Measurements on Fe0.5Ni0.5 (alloy, Fm-3m) find an ordered moment of 2.54 μB (single crystal, for Fe, 300 K, disordered, neutron scattering). WC+SOC predicts that L10 NiFe (P4/mmm) has a density of states within about 0.2 eV of the Fermi level of 0.646 states/eV per atom, a mean Fermi velocity of 4.334 10⁵ m/s and a largest spin moment on one atom of 2.522 μB.
r2SCAN gives Hf1 Zr1 (Pm-3m, No. 221) a volume of 22.5 Å³/atom.
PBEsol+D3 predicts that PbHg3SeTe3 (P4/mmm) has a computed band gap of 0.00 eV.
PET-MAD-S 1.6 (machine-learned potential) gives Ag1 Al1 (R-3m, No. 166) (started as R-3m) an energy of formation of -0.02 eV/atom.
LDA predicts that As4 Ge1 Si1 Zn2 (Pc, No. 7) has a volume of 21.3 Å³/atom.
In experiments on unstrained SiO2 (P3221), the volume is 12.55 Å³/atom (diffraction). Tersoff (force field) predicts that α-quartz silica (P3_221, No. 154) (+3% biaxial strain in the (0001) plane) has a volume of 14.1 Å³/atom.
MACE-MPA-0 (machine-learned potential) predicts that Hf1 Mo1 Si4 (F222, No. 22) has a lowest optical phonon at the zone centre (negative if imaginary) of 123.9 cm⁻¹.
LDA predicts that Fe2 Ga1 In1 O6 (P-3m1, No. 164) (spins ferromagnetic) has a density of states within about 0.2 eV of the Fermi level of 0.599 states/eV per atom, a spin polarisation near the Fermi level of -81.75 % and a largest spin moment on one atom of 2.070 μB.
CHGNet 0.3.0 (machine-learned potential) gives tantalum (Ta) (Im-3m, No. 229) (+1% biaxial strain in the (001) plane) an energy relative to the unstrained cell of 1.312 meV/atom and a mean in-plane stress, positive in tension of 1.181 GPa.
When MgTi2O5 (Cmcm) is measured, the formation enthalpy is -2509 kJ/mol (298 K, NIST-JANAF thermochemical tables). SevenNet-l3i5 (machine-learned potential) gives magnesium dititanate (MgTi2O5) (Cmc2_1, No. 36) an energy of formation of -2.98 eV/atom.
HSE06 gives Ba2 O6 Pa1 Sm1 (Fm-3m, No. 225) a net moment of 0.50 μB/atom.
PBEsol predicts that Hf1 O8 Zr3 (C2/m, No. 12) (at 4 GPa) has a volume of 10.7 Å³/atom.
GW (G0W0 from PBE) predicts that moschelite (HgI) (I4/mmm) (at 2 GPa) has a computed smallest direct gap of 2.418 eV.
PET-OMat-S (machine-learned potential) gives C4 Hf3 N1 Zr2 (Cm, No. 8) (-1% biaxial strain in the (100) plane) an energy relative to the unstrained cell of 3.931 meV/atom and a mean in-plane stress, positive in tension of -5.155 GPa.
PBE gives cubic hafnium dihydride (remark: doubtful: the cell is unstable against strain in DFT) an elastic constant C11 of 90.43 GPa, an elastic constant C12 of 178.2 GPa and an elastic constant C44 of -43.98 GPa.
WC gives Fe1 Ga4 La2 Ni1 (Amm2, No. 38) (+3.6% biaxial strain in the (001) plane) a net moment of 0.27 μB/atom.